DFT results

| Compound | Space group | System | experimental value | Method | Result |
|---|---|---|---|---|---|
| TaNbB4 | Immm | - | - | r2SCAN meta-GGA | net magnetization 0.0 Bohr magnetons per atom |
| CaMgGe | Pnma | - | - | r2SCAN meta-GGA | crystallographic density D_x 3.28 g cm⁻³; E_compound − E_competing phases -93 meV/atom; crystal binding energy relative to isolated atoms 3.22 eV atom⁻¹ |
| WOBr4 | I4 | - | - | HSE06 hybrid DFT | theoretical minimum vertical gap between the valence and conduction bands 1.81 eV |
| K₂HgSnSe₄ | I4̄2m | - | K2HgSnSe4 (tetragonal): density = 5.237 g/cm³ (X-ray density) | r2SCAN+rVV10 | crystallographic density D_x 5.28 g cm⁻³; E_compound − E_competing phases -26 meV/atom; crystal binding energy relative to isolated atoms 2.99 eV atom⁻¹ |
| GaSe | P-6m2 | - | formation enthalpy = -159 kJ/mol (298 K) | r2SCAN meta-GGA | E_form -0.7 eV atom⁻¹ |
| Sr₂BiAlO₆ | Fm3̄m | - | - | r2SCAN meta-GGA | net magnetization 0.0 Bohr magnetons per atom |
| BrCl | Cmcm | - | - | r2SCAN+rVV10 | mean atomic volume 28 Å^3/atom |
| LaSeBr | Pca2₁ | - | - | r2SCAN+rVV10 | crystallographic density D_x 5.22 g cm⁻³; E_compound − E_competing phases 25 meV/atom; crystal binding energy relative to isolated atoms 5.11 eV atom⁻¹ |
| PbSc₂Zr₂O₆ | I4/mmm | - | - | r2SCAN, from the Fermi surface | mean intraband plasma frequency 4.05 eV |
| hexagonal YGaO₃ | P6₃cm | - | - | r2SCAN meta-GGA | E_form -3.0 eV atom⁻¹ |
| Na₂TlSbSe₃ | P2₁3 | - | - | r2SCAN+rVV10 | net magnetization 0.0 Bohr magnetons per atom |
| CaBeSi | I4₁md | - | - | r2SCAN+rVV10 | mean atomic volume 19 Å^3/atom |
| Pb2HgBr6 | P-1 | - | - | r2SCAN meta-GGA | m_h* along the heaviest direction 4.98 mₑ; density of states effective mass of holes m_dh 6.20 mₑ; splitting between the top two valence bands at the VBM 0.33 eV; minimum energy spacing between the highest and second-highest valence bands near the band edge 0.02 eV |
| TlReO₄ | Pnma | - | - | r2SCAN, of the electrons alone, at long wavelengths | index of refraction (n) 1.845; birefringence magnitude 0.032 |
| Y(CO₃)(OH) | P2₁2₁2₁ | - | - | r2SCAN meta-GGA | net magnetization 0.0 Bohr magnetons per atom |
| TiTc₃ | P4/mmm | - | - | r2SCAN meta-GGA | crystallographic density D_x 9.77 g cm⁻³; crystal binding energy relative to isolated atoms 6.15 eV atom⁻¹; electronic DOS g(E_F) 0.697 per eV per atom |
| (H₃O)NO₃ | R3 | - | - | HSE06 hybrid DFT | theoretical bandgap energy 5.7 eV |
| BeTh3As2O4 | I-4m2 | temperature: 300 | - | Boltzmann equation in PET-MAD, on a structure that the potential relaxed and DFT didn't | average lattice thermal conductivity at 300 K from the Boltzmann transport equation with a machine-learned potential 7.00 W/(m·K); lattice thermal conductivity (LTC) along the highest-LTC direction, MLFF-based BTE, 300 K 8.98 W/(m·K); min. principal κ_L (300 K, BTE, MLIP) 3.05 W/(m·K); lattice thermal conductivity anisotropy ratio κ_max/κ_min at 300 K (BTE, machine-learned potential) 2.95; average lattice thermal conductivity without isotope scattering at 300 K from the Boltzmann transport equation with a machine-learned interatomic potential 7.01 W/(m·K); mode-averaged relative phonon linewidth ⟨Γ/ω⟩ (MLFF + BTE, 300 K) 1.4 % |
| CaSnP₂Se₆ | R3 | - | - | DD-r2SCANH with spin-orbit coupling | minimum direct energy gap less the fundamental gap with the dielectric-dependent hybrid DD-r²SCANH 0.23 eV |
| Y₆C₃I₇ | Cm | - | - | r2SCAN+rVV10 | E_form -1.2 eV atom⁻¹ |
| Lu₂YS₄ | C2/m | wavelength: 633, thickness: 10 | - | DFT (PBEsol) | minimum plasma frequency over polarization directions 3.03 eV; width of the transparency window above the lowest plasmon 1.25 eV; reflectivity at 633 nm 11 %; −ε_1/ε_2 at 633 nm 0.00; L* 46; CIELAB a* -2 |
| ThIrB | P2₁/c | - | - | DFT (PBE) | E_form -0.6 eV atom⁻¹ |
| Dy3Pt4Ga4 | Immm | - | - | a learned potential, at 300 K with vibrations, on a structure that the potential relaxed and DFT didn't | volume at 300 K from a machine-learned potential including vibrational effects 18.59 Å^3/atom |
| LuPd₂Ge₂ | I4/mmm | - | - | DFT (PBEsol) | crystallographic density D_x 10.15 g cm⁻³; electronic DOS g(E_F) 0.50 per eV per atom |
| Pt₃Pb₇ | Im3̄m | - | - | r2SCAN meta-GGA | net magnetization 0.0 Bohr magnetons per atom |
| BaCd2As2 | P-3m1 | - | BaCd2As2 (CaAl2Si2-type trigonal, P-3m1): band gap = 0.4 eV (ceramic, four-probe electrical resistivity versus temperature) | HSE06 hybrid DFT | theoretical bandgap energy 0.7 eV |
| Zr2CS MAX phase | P63/mmc | - | - | DFT (PBEsol) | PBEsol (∂P/∂T)_V at 300 K 3.36 MPa/K; abs(mean α_L) (PBEsol, 300 K) 6.3 10⁻⁶/K |
| demicheleite-(I) (BiSI) | - | - | band gap = 1.51 eV (powder, diffuse reflectance) | an optimally tuned hybrid with spin-orbit coupling | theoretical bandgap energy 1.9 eV |
| AuBS2 | P42/m | temperature: 300 | - | Boltzmann equation in PET-MAD, on a structure that the potential relaxed and DFT didn't | average lattice thermal conductivity at 300 K from the Boltzmann transport equation with a machine-learned potential 10.19 W/(m·K); lattice thermal conductivity (LTC) along the highest-LTC direction, MLFF-based BTE, 300 K 12.69 W/(m·K); min. principal κ_L (300 K, BTE, MLIP) 8.94 W/(m·K); lattice thermal conductivity anisotropy ratio κ_max/κ_min at 300 K (BTE, machine-learned potential) 1.42; average lattice thermal conductivity without isotope scattering at 300 K from the Boltzmann transport equation with a machine-learned interatomic potential 10.31 W/(m·K); mode-averaged relative phonon linewidth ⟨Γ/ω⟩ (MLFF + BTE, 300 K) 0.8 % |
| KIO3 | R3 | - | KIO3 (P1): optical gap = 4.02 eV (single crystal, 298 K, optical absorption edge) | HSE06 hybrid DFT | theoretical minimum vertical gap between the valence and conduction bands 4.13 eV |
| RbYO2 | R-3m | - | - | r2SCAN+rVV10 | mean atomic volume 17 Å^3/atom |
| TlScSe₂ | R3̄m | temperature: 600, bands: hse06, carriers: electrons, doping: 19 | - | strained cells' levels (r2SCAN, without spin-orbit coupling) | CBM deformation potential E_def 1.6 eV |